hybrid DFT (HSE06) run on Ba3SrHf2Se8 (space group Pm) finished: density = 5.313 g/cm³, mean distance to the nearest neighbour = 2.699 Å, lattice constant a = 7.417 Å, lattice constant b = 7.291 Å, lattice constant c = 9.055 Å, β of the conventional cell = 108.2 °
hybrid DFT (HSE06) run on rhombohedral KNa2YBr6 (space group R3) finished: density = 3.194 g/cm³, mean distance to the nearest neighbour = 2.879 Å, lattice constant a = 7.550 Å, lattice constant c = 20.64 Å, mean distance from Br to its 4 nearest neighbours = 3.041 Å
DFT (r2SCAN) run on AgGe2As3 (space group Cc) finished: density = 5.537 g/cm³, mean distance to the nearest neighbour = 2.448 Å, lattice constant a = 7.019 Å, lattice constant b = 12.29 Å, lattice constant c = 6.983 Å, β of the conventional cell = 107.9 °
DFT (r2SCAN) run on orthorhombic YScCu2O2TeSe (space group Imm2) finished: density = 6.184 g/cm³, mean distance to the nearest neighbour = 2.346 Å, lattice constant a = 5.419 Å, lattice constant b = 5.453 Å, lattice constant c = 18.16 Å, mean distance from Se to its 4 nearest neighbours = 2.530 Å
DFT (r2SCAN) run on monoclinic CaMg3B16 (space group Pm) finished: density = 2.604 g/cm³, mean distance to the nearest neighbour = 1.855 Å, lattice constant a = 5.408 Å, lattice constant b = 4.380 Å, lattice constant c = 7.698 Å, β of the conventional cell = 90.36 °
DFT (r2SCAN) run on Cd6Zn6S9TeSe2 (space group P31m) finished: density = 4.789 g/cm³, mean distance to the nearest neighbour = 2.411 Å, lattice constant a = 7.018 Å, lattice constant c = 13.34 Å, mean distance from Se to its 4 nearest neighbours = 2.500 Å, mean distance from Te to its 4 nearest neighbours = 2.657 Å
DFT (r2SCAN) run on rhombohedral lanthanum scandate (space group R3c) finished: density = 5.737 g/cm³, mean distance to the nearest neighbour = 2.141 Å, lattice constant a = 5.769 Å, lattice constant c = 13.97 Å, mean distance from La to its 6 nearest neighbours = 2.541 Å, mean distance from Sc to its 6 nearest neighbours = 2.101 Å [observed: LaScO3 (perovskite, Pnma): density 5.786 g/cm³ (from unit-cell volume)]
DFT (r2SCAN) run on monoclinic CrPdPt3 (space group Cm) finished: density = 16.52 g/cm³, mean distance to the nearest neighbour = 2.749 Å, mean distance from Pd to its 12 nearest neighbours = 2.767 Å, mean distance from Pt to its 12 nearest neighbours = 2.766 Å
DFT (r2SCAN) run on Ca4Nb4SnGe3 (space group Amm2) finished: density = 5.286 g/cm³, mean distance to the nearest neighbour = 2.873 Å, lattice constant a = 5.770 Å, lattice constant b = 5.768 Å, lattice constant c = 16.40 Å, mean distance from Ge to its 9 nearest neighbours = 2.962 Å
DFT (r2SCAN) run on orthorhombic In2Ga3P4As (space group Imm2) finished: density = 4.643 g/cm³, mean distance to the nearest neighbour = 2.410 Å, lattice constant a = 4.004 Å, lattice constant b = 20.01 Å, lattice constant c = 5.691 Å, mean distance from Ga to its 4 nearest neighbours = 2.395 Å
DFT (r2SCAN) run on trigonal ThPbBr6 (space group P-31c) finished: density = 5.095 g/cm³, mean distance to the nearest neighbour = 2.874 Å, lattice constant a = 7.179 Å, lattice constant c = 13.42 Å, mean distance from Br to its 2 nearest neighbours = 2.943 Å
DFT-PBEsol run on monoclinic CoRu3Ag6Cu6 (space group Pm) finished: density = 10.50 g/cm³, mean distance to the nearest neighbour = 2.630 Å, lattice constant a = 4.662 Å, lattice constant b = 2.675 Å, lattice constant c = 17.70 Å, β of the conventional cell = 95.10 °
DFT (r2SCAN) run on monoclinic La2Cu7AgSi4 (space group Cm) finished: density = 7.020 g/cm³, mean distance to the nearest neighbour = 2.493 Å, lattice constant a = 8.325 Å, lattice constant b = 8.459 Å, lattice constant c = 6.666 Å, β of the conventional cell = 108.2 °
hybrid DFT (HSE06) run on tetragonal SrCaPb4Sn2Te8 (space group I4/mmm) finished: density = 6.720 g/cm³, mean distance to the nearest neighbour = 3.210 Å, lattice constant a = 6.487 Å, lattice constant c = 26.01 Å, mean distance from Sr to its 6 nearest neighbours = 3.284 Å, mean distance from Ca to its 6 nearest neighbours = 3.241 Å
DFT (r2SCAN) run on Ni2CuSn (space group Pmmm) finished: density = 9.588 g/cm³, mean distance to the nearest neighbour = 2.611 Å, lattice constant a = 3.696 Å, lattice constant b = 7.419 Å, lattice constant c = 7.571 Å, mean distance from Ni to its 12 nearest neighbours = 2.633 Å
DFT (r2SCAN) run on orthorhombic Mg4Mo3WN8 (space group Imm2) finished: density = 7.312 g/cm³, mean distance to the nearest neighbour = 2.125 Å, lattice constant a = 2.912 Å, lattice constant b = 21.06 Å, lattice constant c = 5.044 Å, mean distance from Mo to its 6 nearest neighbours = 2.124 Å
DFT (r2SCAN) run on rhombohedral TaV2N3 (space group R32) finished: density = 9.633 g/cm³, mean distance to the nearest neighbour = 2.100 Å, lattice constant a = 4.873 Å, lattice constant c = 8.169 Å, mean distance from Ta to its 6 nearest neighbours = 2.125 Å, mean distance from V to its 6 nearest neighbours = 2.117 Å
DFT (r2SCAN) run on Ga8P4AsNSb2 (space group Cm) finished: density = 4.955 g/cm³, mean distance to the nearest neighbour = 2.304 Å, lattice constant a = 26.74 Å, lattice constant b = 3.898 Å, lattice constant c = 6.735 Å, β of the conventional cell = 104.5 °
DFT (r2SCAN) run on Cu2Hg4Al2TeSe7 (space group Pm) finished: density = 6.635 g/cm³, mean distance to the nearest neighbour = 2.487 Å, lattice constant a = 6.908 Å, lattice constant b = 8.256 Å, lattice constant c = 7.302 Å, β of the conventional cell = 90.40 °
DFT (r2SCAN) run on Y2Ag (space group P-62m) finished: density = 5.740 g/cm³, mean distance to the nearest neighbour = 2.931 Å, lattice constant a = 7.574 Å, lattice constant c = 4.991 Å, mean distance from Y to its 4 nearest neighbours = 3.162 Å
DFT (r2SCAN) run on ZrNiSi (space group Pnma) finished: density = 6.634 g/cm³, mean distance to the nearest neighbour = 2.470 Å, lattice constant a = 6.468 Å, lattice constant b = 3.800 Å, lattice constant c = 7.251 Å, mean distance from Ni to its 4 nearest neighbours = 2.401 Å [observed: a = 6.47, b = 3.815, c = 7.263 Å (quoted from experiment, on the paper's own axes)]
hybrid DFT (HSE06) run on monoclinic CsRb3Pd2Se4 (space group Cm) finished: density = 4.974 g/cm³, mean distance to the nearest neighbour = 2.915 Å, lattice constant a = 11.03 Å, lattice constant b = 7.755 Å, lattice constant c = 7.634 Å, β of the conventional cell = 110.2 °
DFT (r2SCAN) run on monoclinic In2Ga6As2Bi3Sb3 (space group C2) finished: density = 6.219 g/cm³, mean distance to the nearest neighbour = 2.648 Å, lattice constant a = 8.756 Å, lattice constant b = 24.93 Å, lattice constant c = 6.190 Å, β of the conventional cell = 135.0 °
DFT (r2SCAN) run on tetragonal Ti2RhPtCuAgAl2 (space group I-4) finished: density = 8.727 g/cm³, mean distance to the nearest neighbour = 2.640 Å, lattice constant a = 6.194 Å, lattice constant c = 12.28 Å, mean distance from Cu to its 8 nearest neighbours = 2.635 Å, mean distance from Ag to its 8 nearest neighbours = 2.715 Å